First-principles data

Compound; Space group; Case; Theory; Remark; Result; measured
MgYRh₄Sb₂; R3̄m; -; PBEsol; -; enthalpy of formation -0.62 eV per atom; -
Ba2CuO4; I4/mmm; neutral O vacancy (next to 1 Cu), 35-atom cell; HSE06; doubtful: the average over energy may be far from the value at the Fermi level itself, and can even change the other way; density of electronic states g(E) within roughly 0.4 eV on either side of the Fermi level 0.161 states/eV per atom; -
KTe; P6₃/mmc; -; r2SCAN+rVV10; -; calculated band-gap energy 0.94 eV; -
Nb₅Pt₄Cu; P4/mmm; -; PBEsol; -; density of electronic states g(E) within roughly 0.4 eV on either side of the Fermi level 0.729 states/eV per atom; -
Mg₂NiAl₃; P6₃/mmc; -; PBEsol; -; enthalpy of formation -0.24 eV per atom; -
rutile MgF2; P42/mnm; -; revPBE0; -; "calculated largest energy gap near the Fermi level 10.31 eV; calculated ε(lowest unoccupied) − ε(highest occupied) 10.31 eV"; band gap 12.4 eV (reflectance)
Au₂Sb; P6₃/mmc; (112̄0) face, 10.4 Å thick layer; rev-vdW-DF2; doubtful; density of electronic states g(E) within roughly 0.2 eV on either side of the Fermi level 0.539 states/eV per atom; -
TiVC₂; P6₃/mmc; (112̄0) face, 7.4 Å thick layer; HSE06; -; magnetic moment 0.18 Bohr magnetons per atom; -
VSe₂; P6₃/mmc; -; rVV10; -; V/N 20.9 Å^3/atom; -
CdZnTe2; Pmc21; (010) surface, 7.7 Å film; r²SCAN; -; E_vac − E_VBM 5.45 eV; -
Pd₁₂CuIn₃; P4/mmm; -; LDA; -; density of electronic states g(E) within roughly 0.4 eV on either side of the Fermi level 0.819 states/eV per atom; -
CaGaBSnO₆; R3; -; LDA; -; bulk elastic modulus 113 GPa; -
BaFe2H6; P6/mmm; (10-11) surface, 6.2 Å film; PBEsol; -; "density of electronic states g(E) within roughly 0.2 eV on either side of the Fermi level 0.258 states/eV per atom; spin polarisation in the vicinity of the Fermi level -63.22 %; maximum local spin moment 2.436 Bohr magnetons"; -
ordered Cd₀.₅Zn₀.₅O; R3m; Cl(O) (next to 3 Cd and 1 Zn), on 1 of 16 sublattice sites; HSE06; -; "calculated largest energy gap near the Fermi level 1.145 eV; calculated ε(lowest unoccupied) − ε(highest occupied) 0.000 eV"; -
TeSe₂; -; P(Se) in a sheet, on 1 of 24 sublattice sites; r²SCAN; -; work function φ 5.35 eV; -
V₅Co₈; R3̄m; -; r²SCAN; doubtful; bulk elastic modulus 168 GPa; -
FrAuSe; Cmcm; (100) face, 3.6 Å thick layer; PBEsol; -; E_vac − E_VBM 3.88 eV; -
VTe₅; Cmcm; sheet, 1 monolayer; rVV10; -; enthalpy of formation 0.04 eV per atom; -
NpTe; Fm3̄m; Br(Te), on 1 of 16 sublattice sites; LDA; -; "density of electronic states g(E) within roughly 0.4 eV on either side of the Fermi level 3.587 states/eV per atom; spin polarisation in the vicinity of the Fermi level 85.64 %; net spin magnetic moment per cell 70.72 Bohr magnetons; maximum local spin moment 3.854 Bohr magnetons"; -
cubic double perovskite Sr₂AlNbO₆; -; Ir(Al), on 1 of 4 sublattice sites; vdW-DF-cx; -; "calculated largest energy gap near the Fermi level 1.949 eV; calculated ε(lowest unoccupied) − ε(highest occupied) 1.949 eV"; -
WRh₂Co; Amm2; Cu(Co), on 1 of 8 sublattice sites; PBEsol; -; "lattice parameter a 4.243 Å; lattice parameter b 5.367 Å; lattice parameter c 9.224 Å; mean dopant-site bond length (CN = 12) 2.662 Å; relative change in mean atomic volume 0.345 %"; -
Yb₂Si₂O₇; -; (110) film, ~11 Å thick, outermost O replaced by Se; HSE06; 4f levels left out; calculated Eg^dir 4.826 eV; -
NbRu3Co2Al4; P4mm; -; HSE06; -; density of electronic states g(E) within roughly 0.4 eV on either side of the Fermi level 0.324 states/eV per atom; -
Ti₂NbRh₃; P4/mmm; (110) face, 8.2 Å thick layer; HSE06; -; density of electronic states g(E) within roughly 0.2 eV on either side of the Fermi level 0.597 states/eV per atom; -
In₄NP₂As; Pm; V(In) (q = 0) (site 1 of 4), 32-atom simulation cell, with respect to the elemental phases; BLYP+D3(BJ); doubtful: it includes the strain energy of another functional's geometry; formation energy 2.68 eV; -
ordered Mg₀.₂Hg₀.₄Zn₀.₄Te; I4̄m2; (100) face, 4.5 Å thick layer; HSEsol; -; E_vac − E_VBM 5.61 eV; -
PbSi₃; P4̄m2; In(Pb), on 1 of 8 sublattice sites; PBEsol; -; density of electronic states g(E) within roughly 0.4 eV on either side of the Fermi level 0.196 states/eV per atom; -
PtCu₂Al; C2/m; (010) face, 8.3 Å thick layer; PBEsol; -; specific surface energy 2.01 J/m^2; -
InAl5Sb6; Pm; neutral Sb vacancy (site 6 of 6), 48-atom cell; PBEsol; doubtful; "net spin magnetic moment per cell 0.250 Bohr magnetons; maximum local spin moment 0.029 Bohr magnetons"; -
Na₂TlPS₄; I4̄2m; (100) face, 14.1 Å thick layer; LDA; doubtful: it includes the strain energy of another functional's geometry; specific surface energy 0.32 J/m^2; -
LaAu₂Zn₂; I4/mmm; V(Au) (q = 0), 25-atom simulation cell; r²SCAN; -; "average nearest-neighbor outward relaxation at the defect site -0.162 Å; maximum displacement of a host atom from its unrelaxed position 0.211 Å"; -
ordered Cd₀.₂₅Zn₀.₇₅Se₀.₅Te₀.₅; R3m; (112̄0) face, 6.3 Å thick layer; PBEsol; -; specific surface energy 0.35 J/m^2; -